Computed values

| compound | symmetry | system | theory | remark | result | experimental value |
|---|---|---|---|---|---|---|
| Zr2CuSb3 | P-4m2 | - | PBEsol | - | line resistivity at 8 nm linewidth and 300 K (square cross-section) 54.3 μΩ·cm | - |
| Ba2HfTiO6 | Fm-3m | - | a calculation of effective masses (r²SCAN on HSE06's structure, without spin-orbit coupling) | - | minimum eigenvalue of the hole effective-mass tensor 2.028 m_0; effective hole mass m_h* along the direction of largest mass 2.028 m_0; VB1–VB2 splitting at the VBM 0.00 eV | - |
| NaAuSb | P6_3/mmc | - | r²SCAN | the magnetic order is undecided | net magnetic moment μ 0.2 μ_B/atom | - |
| silver zinc tin sulfide (Ag2ZnSnS4) | I-4 | - | r²SCAN | - | E_form -0.5 eV per atom | - |
| lanthanum metaphosphate (LaP3O9) | C222_1 | - | r²SCAN | - | net magnetic moment μ 0.0 μ_B/atom | - |
| Sr2CdSi2O7 | P-42_1m | - | r²SCAN, averaged at 300 K | - | direction-averaged hole mass 3.29 m_0 | - |
| KVOF4 | P2_1/c | - | r²SCAN+rVV10 | - | E_form -3.1 eV per atom | - |
| Y3Pt4 | R-3 | - | r²SCAN | - | atomic volume 20 Å³ per atom | - |
| tellurium dioxide (TeO2) | P-42_1m | - | r²SCAN+D4 | - | E_form -1.1 eV per atom | TeO2 (P41212): formation enthalpy = -77.75 kcal/mol, or -1.124 eV/atom (298 K) |
| Rb3Lu2(AsO4)3 | C2 | - | r²SCAN | - | net magnetic moment μ 0.0 μ_B/atom | - |
| scandium(III) selenide (Sc2Se3) | Immm | - | r²SCAN | - | atomic volume 25 Å³ per atom | - |
| Zr2Pt | I4/mcm | - | r²SCAN | - | volumetric mass density 10.29 g/cm3; atomisation energy per atom 6.51 eV per atom; D(E_F) 0.987 per eV per atom | - |
| YOsH3 | Cmcm | - | PBEsol | - | net magnetic moment μ 0.0 μ_B/atom | - |
| NbNS | Pmmn | - | r²SCAN | - | calculated min. direct gap 0.64 eV | - |
| GaPBr4Cl4 | I-4 | - | r²SCAN+D4 | - | volumetric mass density 2.90 g/cm3; E_compound − E_competing phases -4 meV atom⁻¹ | - |
| RuIrSi2 | P2_1 | - | r²SCAN | the magnetic order is undecided | largest atomic magnetic moment 0.23 μB; volume magnetization μ_0M 0.00 T; absolute spin polarisation at the Fermi level 0.0 %; energy of the lowest non-ferromagnetic order relative to the ferromagnetic state -1 meV per magnetic atom | - |
| ThRh2B2 | I4/mmm | - | r²SCAN | - | net magnetic moment μ 0.0 μ_B/atom | - |
| CuSiP2 | I-42d | - | r²SCAN | - | E_form -0.2 eV per atom | - |
| NiSiTe | F-43m | - | r²SCAN, from the optical spectrum | - | conduction-electron plasma energy 1.63 eV | - |
| Li2PtBi | F-43m | compare: mixture | RPBE | - | volume V from the Hammer–Hansen–Nørskov functional (RPBE) 18.22 Å³ per atom; RPBE formation energy -0.505 eV per atom | - |
| bismuth telluride bromide (BiTeBr) | P3m1 | - | HSE06+D3 | - | calculated min. direct gap 1.59 eV; volumetric mass density 7.00 g/cm3 | smallest direct gap = 0.5 eV (295 K, absorption edge), density = 6.65 g/cm³ |
| Na2PtCl6 | P21/c | - | r²SCAN+rVV10 | - | calculated electronic band gap 2.2 eV | - |
| Cs2TiO2F2 | Fmm2 | - | r²SCAN+rVV10 | - | atomic volume 18 Å³ per atom | - |
| Na7Zn3Cl13 | P63 | - | r²SCAN | without LO-TO splitting | ω_max(Γ) 320 cm-1 | - |
| CaCu5-type LaCu5 | P6/mmm | - | isotropic Eliashberg theory in PBEsol | - | isotropic Eliashberg T_c 0.4 K | - |
| Ca2Sb | I4/mmm | - | r²SCAN+rVV10 | - | E_form -1.1 eV per atom | - |
| Cs2LiNbO4 | Cmc2_1 | - | G0W0@r²SCAN (with r²SCAN's spin-orbit coupling added) | - | calculated min. direct gap (G0W0, incl. SOC) 6.86 eV; calculated G0W0+SOC direct–fundamental gap difference 0.01 eV | - |
| half-Heusler MgNiSb | - | - | PBEsol | - | net magnetic moment μ 0.0 μ_B/atom | - |
| N2BrCl | Imma | - | r²SCAN+D4 | - | calculated electronic band gap 2.3 eV | - |
| bismuth(III) oxide (Bi2O3) | P-3m1 | - | r²SCAN+rVV10 | - | atomic volume 15 Å³ per atom | Bi2O3 (P-421c): volume = 16.91 Å³/atom (diffraction) |
| CuAlSbI | Pmm2 | - | HSE06 | - | calculated electronic band gap 0.2 eV | - |
| CoCu | P4/mmm | - | r²SCAN | - | largest atomic magnetic moment 1.97 μB; volume magnetization μ_0M 0.97 T; absolute spin polarisation at the Fermi level 35 %; energy of the lowest non-ferromagnetic order relative to the ferromagnetic state 62 meV per magnetic atom | - |